Calculated properties

Within PET-OMat-S (machine-learned potential), MgZnO2 (space group P4/mmm) (-3% uniaxial strain along [110]) is found to have a cell volume per atom of 10 Å3/atom.
Sn3HfO8 (space group R-3) was studied in PBE, where its cell volume per atom equals 12 Å3/atom.
Within r2SCAN, BiNaO6TiZr (space group Cm, monoclinic) is found to have a cell volume per atom of 16 Å3/atom.
Within PW91, wurtzite ZnO (space group P63mc) is found to have a cell volume per atom of 12 Å3/atom. When it is measured, the volume is 11.80 Å³/atom (diffraction).
Within SevenNet-0 (machine-learned potential), AlAs4GaIn2 (space group R3m, rhombohedral) is found to have a cell volume per atom of 27 Å3/atom.
Within r2SCAN, polydymite (Ni3S4) (-1.5% uniaxial strain parallel to [111]) is found to have a cell volume per atom of 15 Å3/atom. Experimentally, unstrained Ni3S4 (Fd-3m) has a volume of 15.10 Å³/atom (diffraction).
Al2BiO6Sc (space group P-3m1, trigonal) was studied in PBE, where its cell volume per atom equals 12 Å3/atom.
Within rSCAN, BSi2Ta (space group P3m1, trigonal) is found to have a cell volume per atom of 14 Å3/atom.
BaO6SrTi2 (space group P4/mmm, tetragonal) (biaxial ε∥ = +0.75%, (001) plane) was studied in rigid-ion Morse (force field), where its cell volume per atom equals 13 Å3/atom.
LaLiP2Pb (space group Pmmm, orthorhombic) (biaxial ε∥ = -0.75%, (001) plane) was studied in PET-OMat-S (machine-learned potential), where its cell volume per atom equals 22 Å3/atom.
Within PET-OMat-S (machine-learned potential), K4P2Zn (space group C2221, orthorhombic) is found to have a cell volume per atom of 32 Å3/atom. When K4P2Zn (R-3m) is measured, the volume is 34.53 Å³/atom (diffraction).
C2GeSi5 (space group R3m, rhombohedral) (biaxial ε∥ = +1%, (0001) plane) was studied in GFN1-xTB (tight binding) (remark: doubtful: it relaxed to a cell whose proportions differ from the given one's by over 8%), where its cell volume per atom equals 17 Å3/atom.
Fe6O13Sr4 (space group Fmm2, orthorhombic) was studied in PBE+U, where its cell volume per atom equals 18 Å3/atom. Measurements on Fe6O13Sr4 (Iba2) find a volume of 12.73 Å³/atom (diffraction).
FeTaO4 (space group F222) was studied in PET-OMat-S (machine-learned potential), where its cell volume per atom equals 13 Å3/atom.
AlN (space group Fm-3m, cubic) was studied in r2SCAN, where its cell volume per atom equals 8 Å3/atom. As measured, AlN (P63mc) has a volume of 10.43 Å³/atom (diffraction).
Ga4SSe3 (space group R3m, rhombohedral) (biaxial ε∥ = +1.6%, (0001) plane) was studied in PET-OMat-S+D3(BJ) (machine-learned potential), where its cell volume per atom equals 24 Å3/atom.
Within MACE-MPA-0 (machine-learned potential), NbO6RuSr2 (space group I4/m, tetragonal) (biaxial ε∥ = -0.75%, (001) plane) is found to have a cell volume per atom of 13 Å3/atom.
AsW (space group I41md, tetragonal) was studied in revTPSS, where its cell volume per atom equals 16 Å3/atom.
Li4O10Si2TiZr (space group P4mm, tetragonal) (biaxial ε∥ = +1.2%, (001) plane) was studied in LAK, where its cell volume per atom equals 11 Å3/atom.
Pb2SSe (space group Amm2, orthorhombic) was studied in rev-vdW-DF2, where its cell volume per atom equals 27 Å3/atom.
RhRu (space group C2, monoclinic) (biaxial ε∥ = -1%, (010) plane) was studied in PBEsol, where its cell volume per atom equals 13 Å3/atom.
GeN8Si2Sn3 (space group Pm, monoclinic) (biaxial ε∥ = +2.4%, (001) plane) was studied in PBEsol, where its cell volume per atom equals 14 Å3/atom.
Within PBEsol, NiPdSi2 (space group P21) (at 8 GPa) is found to have a cell volume per atom of 12 Å3/atom.
Cd6S7Zn (space group I-4m2, tetragonal) (biaxial ε∥ = -1%, (110) plane) was studied in LDA, where its cell volume per atom equals 23 Å3/atom.